Cu2SiS3 [Imm2] by r2SCAN -> total magnetic moment per atom 0.0 μB per atom
Te2S5 [P2/c] by r2SCAN+rVV10 -> calculated electronic band gap 0.8 eV
MnCu4Ga [P-3m1] by r2SCAN -> calculated electronic band gap 0.0 eV
CaPbSnGeTe4 [Pmmm], (001) surface by r2SCAN+rVV10 (remark: perhaps lowered by a distortion) -> surface energy per unit area 0.3 J/m2
CaPb(AsO4)2 [I-4m2] by r2SCAN -> mass per unit volume 5.59 g/cm³, signed distance to the hull of all other phases (positive above) 79 meV atom⁻¹, crystal binding energy relative to isolated atoms 4.41 eV/atom
CuIn2Si2N5 [C2] by r2SCAN -> total magnetic moment per atom 0.0 μB per atom
Na2CdZnBr4 (sodium cadmium zinc bromide) [I-42m] by HSE06 -> calculated Eg^dir 3.07 eV, calculated Eg (with SOC) 2.73 eV
Ba2NiRuTe6 [P2/m] by r2SCAN -> enthalpy of formation -1.0 eV/atom
Mn6O6TeF6 [R-3] by r2SCAN -> total magnetic moment per atom 0.0 μB per atom
ZrReO4 (zirconium rhenium oxide) [I41md] by HSE06 -> calculated Eg^dir 1.83 eV
WTc2O6 [P42/mnm], no spin by r2SCAN+U -> enthalpy of formation -1.8 eV/atom
HgReCl6 (mercury rhenium chloride) [P-31c], transition: Néel by HSE06 fit to orders -> Curie-Weiss temperature from HSE06 energy mapping -148 K
YFe2CAs [Cmcm] by r2SCAN -> total magnetic moment per atom 0.0 μB per atom
IrSi2 (iridium silicide) [Fm-3m] by r2SCAN -> G 28.4 GPa, elastic modulus (E) 81.5 GPa
Ag2Ge2RuS5 [P21/c] by r2SCAN+rVV10 -> calculated Eg^dir 1.02 eV
TlGaSe2 (thallium gallium selenide) [P41212] by r2SCAN+rVV10 -> calculated electronic band gap 1.6 eV [experiment: TlGaSe2 (monoclinic, C2/c): band gap 1.95 eV (indirect)]
SrAlO2F [P1] by r2SCAN -> enthalpy of formation -3.5 eV/atom
Ti2GeSi [Pmc21] by r2SCAN -> total magnetic moment per atom 0.0 μB per atom
Zn3Fe2Al4Te12 [I-42m] by r2SCAN -> enthalpy of formation -0.4 eV/atom
SrZrO3 (strontium zirconium oxide) [R-3c] by r2SCAN -> mass per unit volume 5.40 g/cm³, signed distance to the hull of all other phases (positive above) 7 meV atom⁻¹, crystal binding energy relative to isolated atoms 6.79 eV/atom [experiment: SrZrO3 (Pnma): density 5.48 g/cm³]
BaZn3O4 (barium zinc oxide) [C2221] by r2SCAN -> mean atomic volume 16 A^3/atom
V5Mn4Al2Si (vanadium manganese aluminum silicide) [P-3m1] by r2SCAN -> mean atomic volume 13 A^3/atom
Mn3RhH (manganese rhodium hydride) [P-4m2] by r2SCAN -> bulk modulus B 117 GPa
LaInS2 (lanthanum indium sulfide) [I41/amd] by HSE06, on optB86b-vdW's cells -> HSE06 bandgap shift ΔEg for +1% in-plane strain 105 meV
BeAlBO4 [Pc], (010) surface by r2SCAN -> surface energy per unit area 1.2 J/m2
InVO3 (indium vanadium oxide) [C2] by r2SCAN+U -> enthalpy of formation -2.2 eV/atom
YMn2CmO3Se2 [C222] by r2SCAN -> max. AM spin splitting 0.35 eV, average altermagnetic spin splitting 0.088 eV, energy by which the lowest altermagnetic ordering is favored over its best non-AM competitor 3.4 meV per magnetic atom
PtGe [P213] by r2SCAN -> enthalpy of formation -0.3 eV/atom [experiment: PtGe (Pnma): formation enthalpy -90.79 kJ/mol (direct synthesis calorimetry)]
Ti3PtP2 (titanium platinum phosphide) [Cmcm] by r2SCAN+rVV10 -> maximum on-site magnetic moment 0.57 μB, magnetisation μ0M 0.00 T, unsigned degree of spin polarisation at EF 1 %, magnetic energy difference ΔE = E_other − EFM (lowest-energy other order) -9 meV per magnetic atom
PbBeF6 (lead beryllium fluoride) [P21/m] by HSE06 -> calculated electronic band gap 4.3 eV
Ta2NbC3 (tantalum niobium carbide) [Immm] by r2SCAN -> bulk modulus B 330 GPa
PtSc2S4 [P4/ncc] by r2SCAN+rVV10 -> mean atomic volume 20 A^3/atom